Simulation summary

DFT-HSE06 predicts that tetragonal Ba3Y2H12 (P4/mbm) has a calculated band gap of 3.2 eV. DFT-HSE06 gives tetragonal SrRu2As2 (I4/mmm) a calculated band gap of 0.0 eV. In experiments on it, the band gap is 0 eV (a metal, no gap). DFT-HSE06 gives orthorhombic AgB3O5 (P212121) a calculated band gap of 5.0 eV. DFT-HSE06 gives Ca6(BrO)2(O2)5 (P-1) a calculated band gap of 3.3 eV. DD-RSH-CAM with spin-orbit coupling gives monoclinic Bi2OF4 (C2/c) a calculated band gap of 6.4 eV. r2SCANh predicts that pyrochlore Lu2V2O7 (Fd-3m) has a calculated band gap of 1.2 eV. DFT-PBEsol gives hexagonal MnB2 (P6/mmm) a calculated band gap of 0.0 eV. Experimentally, MnB2 (P6/mmm) has a band gap of 0 eV (a metal, no gap). DFT-HSE06 gives ZnMoO4 (Cmcm) a calculated band gap of 5.2 eV. In experiments on ZnMoO4 (P2/c), the band gap is 3.17 eV (powder, diffuse reflectance). G0W0 with spin-orbit coupling gives monoclinic In5O5(OH)Cl4 (P21/m) a calculated band gap of 2.6 eV. DFT-HSE06 gives rhombohedral KBe4P3 (R-3m) a calculated band gap of 1.3 eV. evGW0 predicts that zinc-blende BP (F-43m) has a calculated band gap of 2.2 eV. Measurements on it find a band gap of 2.0 eV (300 K). DFT-HSE06 predicts that triclinic PbGd15O24 (P1) has a calculated band gap of 2.2 eV. DFT-r2SCAN gives orthorhombic PdZn2 (Fddd) a calculated band gap of 0.0 eV. DFT-HSE06 gives KNa4CuP2 (R-3m) a calculated band gap of 1.4 eV. DFT-r2SCAN predicts that FeTi6N4 (Cmcm) has a calculated band gap of 0.0 eV. DD-RSH-CAM with spin-orbit coupling gives hexagonal LuNb3O6 (P6322) a calculated band gap of 2.3 eV.